Calculated properties

* Sr3ZnN (space group Pm-3m): PBEsol D(E) averaged from about 0.2 eV below to about 0.2 eV above EF 0.692 states/eV per atom, Hill shear modulus 25.52 GPa, modulus of elasticity (Hill average) 62.87 GPa, C11 78.34 GPa, C12 19.45 GPa, C44 23.19 GPa
* Ga2ScSrZn2 (space group P-3m1): r2SCAN D(E) averaged from about 0.2 eV below to about 0.2 eV above EF 0.369 states/eV per atom, Hill shear modulus 45.88 GPa, modulus of elasticity (Hill average) 110.3 GPa, C11 157.6 GPa, C12 32.50 GPa, C13 26.44 GPa
* Al7Ba2Mg (space group P-4m2): OFR2 (remark: doubtful) D(E) averaged from about 0.2 eV below to about 0.2 eV above EF 0.274 states/eV per atom
* Zr2GaSi2 (space group C2/c): revTPSS D(E) averaged from about 0.2 eV below to about 0.2 eV above EF 0.480 states/eV per atom
* BHf5N4 (space group I4/m), at 1.5 GPa: vdW-DF3-opt1 D(E) averaged from about 0.2 eV below to about 0.2 eV above EF 0.254 states/eV per atom
* platinum digermanide (PtGe2) (space group Fm-3m): r2SCAN+rVV10 D(E) averaged from about 0.2 eV below to about 0.2 eV above EF 0.397 states/eV per atom, mean magnitude of the group velocity on the Fermi surface 7.592 10⁵ m/s, direction-averaged Drude plasma frequency 6.234 eV, directionally averaged resistivity–mean free path product 11.51 10⁻¹⁶ Ω m²
* PtCuPSe2 (space group Cmc21), on the lattice of PtCuPS2: HLE17 D(E) averaged from about 0.2 eV below to about 0.2 eV above EF 0.087 states/eV per atom
* Ge3NiPd2Ti3 (space group Amm2), +4.5% uniaxial strain along [100]: PBEsol D(E) averaged from about 0.2 eV below to about 0.2 eV above EF 0.670 states/eV per atom, energy relative to the unstrained structure 13.37 meV per atom, uniaxial tensile stress (negative in compression) 6.567 GPa
* BiLu2O2PPd2 (space group P4mm), on the lattice of La2Pd2PBiO2: r2SCAN+D3(BJ)-ATM D(E) averaged from about 0.2 eV below to about 0.2 eV above EF 0.585 states/eV per atom
* CaGe2Si2 (space group P6_3/mmc): r2SCAN (remark: doubtful) D(E) averaged from about 0.2 eV below to about 0.2 eV above EF 0.272 states/eV per atom
* L12 Fe3Ga, +2% biaxial strain in the (001) plane, other dimensions held: PBEsol D(E) averaged from about 0.2 eV below to about 0.2 eV above EF 0.514 states/eV per atom, mean magnitude of the group velocity on the Fermi surface 2.640 10⁵ m/s, DOS spin polarization near EF -25.49 %, maximum site-projected spin moment 2.415 μB, energy relative to the unstrained structure 10.34 meV per atom, half-trace of the in-plane stress tensor (compression negative) 7.025 GPa; vs measured: unstrained Fe3Ga (Fm-3m): ordered moment 1.7 μB (for Fe)
* CNaO3 (space group R-3c): r2SCAN D(E) averaged from about 0.2 eV below to about 0.2 eV above EF 0.834 states/eV per atom
* ordered Hf0.5Ti0.5SeTe (space group P-3m1), +0.5% uniaxial strain along [11-20]: BEEF-vdW D(E) averaged from about 0.2 eV below to about 0.2 eV above EF 0.485 states/eV per atom, energy relative to the unstrained structure 0.076 meV per atom, uniaxial tensile stress (negative in compression) 0.351 GPa
* Ge2PbSn (space group Pmc2_1): PBEsol+SOC D(E) averaged from about 0.2 eV below to about 0.2 eV above EF 0.102 states/eV per atom
* NbPt2 (space group I4/mmm): vdW-DF D(E) averaged from about 0.2 eV below to about 0.2 eV above EF 0.516 states/eV per atom, mean magnitude of the group velocity on the Fermi surface 4.482 10⁵ m/s
* Cu3Au-type Pt3V: r2SCAN+SOC D(E) averaged from about 0.2 eV below to about 0.2 eV above EF 0.934 states/eV per atom, maximum site-projected spin moment 1.678 μB, largest orbital moment magnitude on any atom 0.046 μB; vs measured: Pt3V (phase not stated): ordered moment 1 μB (for V, 1.7 K, atomically ordered)
* TaTi2Ru3 (space group P4/mmm): LDA D(E) averaged from about 0.2 eV below to about 0.2 eV above EF 0.577 states/eV per atom
* Ag2RhTi (space group I4/mmm), at 4.5 GPa: r2SCAN-L D(E) averaged from about 0.2 eV below to about 0.2 eV above EF 0.445 states/eV per atom, mean magnitude of the group velocity on the Fermi surface 3.872 10⁵ m/s
* MgYPdRh (space group F-43m): r2SCAN (remark: doubtful: the average over energy may be far from the value at the Fermi level itself, and can even change the other way) D(E) averaged from about 0.2 eV below to about 0.2 eV above EF 0.458 states/eV per atom
* Mo3Si4 (space group I4/mmm): HSE06 D(E) averaged from about 0.2 eV below to about 0.2 eV above EF 0.217 states/eV per atom
* MoNiPt2 (space group P4/mmm): r2SCAN+rVV10 D(E) averaged from about 0.2 eV below to about 0.2 eV above EF 0.748 states/eV per atom, mean magnitude of the group velocity on the Fermi surface 3.426 10⁵ m/s, DOS spin polarization near EF 62.61 %, maximum site-projected spin moment 1.444 μB
* Co3Ga4Mn (space group P4/mmm), +2% uniaxial strain along [001]: HSE06 D(E) averaged from about 0.2 eV below to about 0.2 eV above EF 0.295 states/eV per atom, DOS spin polarization near EF -27.46 %, maximum site-projected spin moment 4.253 μB, energy relative to the unstrained structure 0.147 meV per atom, uniaxial tensile stress (negative in compression) -0.587 GPa
* AgInSnTa (space group Pmmm): vdW-DF-cx D(E) averaged from about 0.2 eV below to about 0.2 eV above EF 0.635 states/eV per atom, mean magnitude of the group velocity on the Fermi surface 4.417 10⁵ m/s
* V2AlC MAX phase (space group P63/mmc), -1.5% biaxial strain in the (11-20) plane: TM D(E) averaged from about 0.2 eV below to about 0.2 eV above EF 0.537 states/eV per atom, energy relative to the unstrained structure 6.830 meV per atom, half-trace of the in-plane stress tensor (compression negative) -6.314 GPa
* Al5Si3 (space group Cmmm), on the lattice of Ga3Al5: SCAN D(E) averaged from about 0.2 eV below to about 0.2 eV above EF 0.425 states/eV per atom
* Nb2VAlN2 (space group Imm2): v2-sregTM (remark: doubtful: the average over energy may be far from the value at the Fermi level itself, and can even change the other way) D(E) averaged from about 0.2 eV below to about 0.2 eV above EF 0.606 states/eV per atom
* In3Sn (space group Pmmn): r2SCAN (remark: doubtful) D(E) averaged from about 0.2 eV below to about 0.2 eV above EF 0.448 states/eV per atom
* RuZn2 (space group P4/mmm): vdW-DF3-opt1 (remark: doubtful) D(E) averaged from about 0.2 eV below to about 0.2 eV above EF 0.680 states/eV per atom, mean magnitude of the group velocity on the Fermi surface 3.442 10⁵ m/s
* L12 Pd3Ti, -3% uniaxial strain along [111]: WC (remark: doubtful: the average over energy may be far from the value at the Fermi level itself, and can even change the other way) D(E) averaged from about 0.2 eV below to about 0.2 eV above EF 0.574 states/eV per atom, mean magnitude of the group velocity on the Fermi surface 2.100 10⁵ m/s
* Ag3In2Ni (space group P-3m1): HISS D(E) averaged from about 0.2 eV below to about 0.2 eV above EF 0.244 states/eV per atom
* GaVZn2 (space group P4/mmm): HSE12s+SOC D(E) averaged from about 0.2 eV below to about 0.2 eV above EF 0.257 states/eV per atom, mean magnitude of the group velocity on the Fermi surface 5.332 10⁵ m/s
* S3Sn2TaTe3 (space group P3m1): r2SCAN D(E) averaged from about 0.2 eV below to about 0.2 eV above EF 0.535 states/eV per atom